DFT results

| formula | symmetry | theory | atomic volume [Å³/atom] | measured |
|---|---|---|---|---|
| LiSr2IrO6 | I4/m | GGA-PBE | 12.5 | - |
| BaBeAsH | P3m1 | GGA-PBE | 18.5 | - |
| TbGa | Cmcm | GGA-PBE | 24.4 | volume 24.13 Å³/atom (diffraction) |
| Cr3MoS6 | R-3 | r²SCAN | 17.7 | - |